At the MACE-MPA-0 (machine-learned potential) level, rhombohedral B2NP in R3m shows a volume per atom of 9.0 A^3/atom.
According to MACE-MPA-0 (machine-learned potential), hcp Lu has a volume per atom of 29.1 A^3/atom. In the lab, it shows a volume of 29.69 Å³/atom (diffraction).
At the MS2 level, cubic CsCdCl3 in Pm-3m shows a volume per atom of 29.2 A^3/atom. In experiments on it, the volume is 28.12 Å³/atom (diffraction).
According to SevenNet-0 (machine-learned potential), monoclinic LaLu5Al2O12 in Cm has a volume per atom of 12.9 A^3/atom.